DFT results

crystal & symmetry & system & experimental value & theory & remark & result \\
\hline
orthorhombic Sn$_2$Pb$_2$GeSTe$_4$ & Imm2, no. 44 & (001) plane strained biaxially by +1%, remaining dimensions unchanged & - & GLLB-SC & - & theoretical smallest direct gap 1.193 eV \\
triclinic C$_7$H$_8$O$_2$Te & P$\bar{1}$, no. 2 & uniaxially strained by +1.5% along [010] & - & HSE06+D3 & - & theoretical smallest direct gap 3.036 eV; energy relative to the unstrained cell 0.063 meV/atom; uniaxial stress, positive in tension 0.326 GPa \\
rhombohedral CBrN & R3m, no. 160 & - & - & rVV10 & - & theoretical smallest direct gap 4.956 eV \\
C8H7BrO2 & P-1 & -1% biaxial strain in the (001) plane & - & rVV10 & - & theoretical smallest direct gap 2.217 eV \\
rhombohedral CaSiCl$_6$ & R$\bar{3}$, no. 148 & - & - & M08-SO & - & theoretical smallest direct gap 7.856 eV \\
corundum-type In$_2$S$_3$ & - & - & In2S3 (β, tetragonal, spinel type, I41/amd): smallest direct gap = 2.03 eV & MS-B86bl & - & theoretical smallest direct gap 1.123 eV \\
trigonal FrKNaAs & P$\bar{3}$m1, no. 164 & - & - & r2SCAN+D3(BJ)+SOC & doubtful: it relaxed to a cell whose proportions differ from the given one's by over 8% & theoretical smallest direct gap 0.338 eV \\
SbS2 & C2/m & +3% biaxial strain in the (001) plane, other dimensions held & - & HSE06+D3(BJ) & - & theoretical smallest direct gap 1.891 eV \\
tetragonal Cs$_2$N$_3$I & P4/mbm, no. 127 & fixed Cs$_2$N$_3$Br cell & - & PBEsol+D3(BJ) & - & theoretical smallest direct gap 3.865 eV \\
tetragonal LiAgCrO$_4$ & I$\bar{4}$, no. 82 & - & - & mBEEF & - & theoretical smallest direct gap 1.870 eV \\
monoclinic TiS$_3$ & P2$_1$/m, no. 11 & - & optical gap = 1.07 eV (at an unstated temperature, from the photocurrent's spectrum, on interconnected ribbons) & LC-ωPBE & - & theoretical smallest direct gap 5.864 eV \\
zircon-type ScPO$_4$ & - & uniaxially strained by +0.8% along [100] & - & r²SCAN & - & theoretical smallest direct gap 5.400 eV \\
triclinic C$_2$H$_4$FNS & P$\bar{1}$, no. 2 & - & - & TM & - & theoretical smallest direct gap 3.106 eV \\
Zn4S2SeTe & Pm & -2.4% biaxial strain in the (001) plane & - & HISS & - & theoretical smallest direct gap 1.946 eV \\
rhombohedral LaAlO$_3$ & - & shear strain of +1.5% between the [0001] and [11$\bar{2}$0] directions & unstrained LaAlO3 (R-3c): band gap = 5.6 eV (single crystal, optical measurement) & HSE & - & theoretical smallest direct gap 5.192 eV; median energy of the optical transitions 10.67 eV \\
tetragonal CuAl$_2$PSe$_2$ & I$\bar{4}$m2, no. 119 & - & - & GGA-PBEsol & - & theoretical smallest direct gap 0.932 eV \\
cubic RbCdF$_3$ & Pm$\bar{3}$m, no. 221 & - & - & HSE & - & theoretical smallest direct gap 6.782 eV; hole mass (harmonic mean over directions) 0.973 m_e; median energy of the optical transitions 16.74 eV \\
Pb2SnSTeSe & Cm & - & - & HSE & - & theoretical smallest direct gap 0.451 eV \\
tetragonal PbHfO$_3$ & I4/mcm, no. 140 & - & PbHfO3 (perovskite, Pbam): band gap = 3.4 eV (optical measurement) & r2SCANh & - & theoretical smallest direct gap 3.416 eV \\
monoclinic SrAg$_2$S$_2$ & C2/c, no. 15 & - & - & HSE & - & theoretical smallest direct gap 1.842 eV \\
tetragonal ordered AlAs$_{0.8}$P$_{0.2}$ & I$\bar{4}$, no. 82 & - & - & GW (G₀W₀@r2SCAN) & - & theoretical smallest direct gap 2.737 eV \\
tetragonal Sr$_3$Hf$_2$S$_7$ & I4/mmm, no. 139 & fixed Ba$_3$Hf$_2$S$_7$ cell & - & HSE & - & theoretical smallest direct gap 1.923 eV; hole mass (harmonic mean over directions) 0.750 m_e \\
monoclinic Pb$_3$Cd$_2$S$_2$Te$_3$ & Cm, no. 8 & - & - & HSE & - & theoretical smallest direct gap 1.426 eV \\
orthorhombic ordered ZnS$_{0.25}$Se$_{0.75}$ & Amm2, no. 38 & uniaxially strained by -1% along [010] & - & HSE & - & theoretical smallest direct gap 2.543 eV \\
tetragonal Zn$_3$Se$_2$Te & I$\bar{4}$m2, no. 119 & - & - & LAK & - & theoretical smallest direct gap 1.717 eV \\
hexagonal CuCoS$_2$ & P6$_3$/mmc, no. 194 & - & - & HSE & - & theoretical smallest direct gap 2.203 eV \\
monoclinic Ag$_2$CdSiSe$_3$Te & Cm, no. 8 & at 0.5 GPa & - & r2SCAN0 & - & theoretical smallest direct gap 2.106 eV \\
rhombohedral Y$_3$ScO$_6$ & R3, no. 146 & uniaxially strained by +0.8% along [0001] & - & AK13 & - & theoretical smallest direct gap 5.403 eV \\
triclinic C$_{10}$H$_{12}$P$_2$O$_4$ & P$\bar{1}$, no. 2 & - & - & DSH & - & theoretical smallest direct gap 6.403 eV \\
monoclinic C$_6$F$_4$I$_2$ & P2$_1$/c, no. 14 & (001)-plane biaxial strain: -1% & - & HSE06+D3 & - & theoretical smallest direct gap 4.054 eV \\
monoclinic GeBi$_4$S$_7$ & Cm, no. 8 & - & - & HSE & - & theoretical smallest direct gap 1.336 eV \\
tetragonal BaSrAu$_2$S$_2$H$_2$ & P4mm, no. 99 & - & - & HSE & - & theoretical smallest direct gap 1.491 eV \\